First-principles data

* PdSeO3 (P21/m): r2SCAN0 theoretical bandgap energy 3.88 eV [expt.: PdSeO3 (P21/m): optical gap 2.71 eV (nanostructure, 2 layers, UV-vis absorption)]
* ZnPd2Cu (Fm-3m), +0.8% biaxial strain in the (110) plane: GGA-PBEsol cell volume per atom 13.4 A^3/atom
* K2LaRuO6 (potassium lanthanum ruthenium oxide) (Fm-3m, no. 225): r²SCAN cell volume per atom 15.3 A^3/atom
* ordered CaSn0.5Si0.5As2 (I-4, no. 82): BEEF-vdW (remark: doubtful) electron band mass 0.17 m0
* AlGa2B2N5 (R3m, no. 160): vdW-DF-cx hole effective mass (harmonic mean over directions) 0.752 m0
* AlB2N3 (P3m1, no. 156), at 2.5 GPa: r²SCAN (remark: without LO-TO splitting) highest Γ-point phonon frequency 1184 cm^-1
* CdBe2Zn2Se5 (cadmium beryllium zinc selenide) (R3m, no. 160): SevenNet-l3i5 (machine-learned potential) bulk modulus 57 GPa
* Cs2PbMnBr6 (cesium lead manganese bromide) (P-3m1, no. 164): r2SCAN+rVV10 enthalpy of formation -1.72 eV per atom
* TiTlAuAg2S4 (P-42m, no. 111): GGA-PBEsol (remark: doubtful: the cell and its end members may not have kept one structure) ΔH_mix relative to Ag3TlTiS4 (P-43m) and Au3TlTiS4 (P-43m) 0.140 meV/atom
* AlAs (Pa-3), on the lattice of GaAs: GGA-PBEsol lowest optical-branch frequency at the BZ center (negative for an imaginary mode) 80.29 cm^-1
* α-Ga2O3 (R-3c), -3.6% biaxial strain in the (10-10) plane: HISS theoretical bandgap energy 6.10 eV [expt.: unstrained Ga2O3 (α, corundum, R-3c): band gap 5.1 eV]
* CaLa2Ru intermetallic (R-3m, no. 166): optB88-vdW theoretical bandgap energy 0.00 eV
* V2Ru intermetallic (P-3m1, no. 164): PET-OMat-S (machine-learned potential) enthalpy of formation -0.30 eV per atom
* InSbS4 (P2/m, no. 10), -1.5% uniaxial strain along [010]: optPBE-vdW (remark: without LO-TO splitting) highest Γ-point phonon frequency 327 cm^-1
* ZrNbAs2 (zirconium niobium arsenide) (P63mc, no. 186): GGA-PBEsol cell volume per atom 18.8 A^3/atom
* rock-salt tin monotelluride: HISS theoretical smallest valence-to-conduction band gap at the same k-point 0.357 eV [expt.: band gap 0.3 eV (NaCl type)]
* SnPbS2 (tin lead sulfide) (Pm, no. 6): r2SCAN+rVV10 (remark: doubtful: the cells may differ in a second way, such as a distortion that only some of them made, so their differences needn't come from the stated change; without LO-TO splitting) highest Γ-point phonon frequency 256 cm^-1
* YCoF6 (yttrium cobalt fluoride) (R-3, no. 148): r²SCAN (remark: doubtful: the run may have ended in a false, metastable or unconverged electronic or spin state; without LO-TO splitting) highest Γ-point phonon frequency 603 cm^-1
* AlIn3N3P (Cm, no. 8): GGA-PBEsol (remark: without LO-TO splitting) highest Γ-point phonon frequency 637 cm^-1
* MoAs2 (molybdenum diarsenide) (P-6m2, no. 187): PBEsol+DMFT long-time d-shell moment in the paramagnet (maximum over sites) 0.061 μ_B, largest instantaneous d-electron local moment 1.751 μ_B
* ordered K2Si0.5Ge0.5As2 (I222, no. 23): GGA-PBEsol longitudinal sound speed in the polycrystalline material 3.412 km s⁻¹, transverse sound velocity vt of the polycrystalline aggregate 1.829 km s⁻¹, Debye temperature (elastic) 196.6 K
* rhombohedral perovskite CuLaO3, -1.2% uniaxial strain along [0001]: PET-OMat-S (machine-learned potential) cell volume per atom 11.7 A^3/atom [expt.: unstrained CuLaO3 (R-3c): volume 11.54 Å³/atom (diffraction)]
* Mg4ZnCd3Hg4 intermetallic (P-43m, no. 215): MS-PBEl enthalpy of formation -0.07 eV per atom
* Ba2ZnAsSb (P21/m): MACE-MPA-0 (machine-learned potential) cell volume per atom 35.9 A^3/atom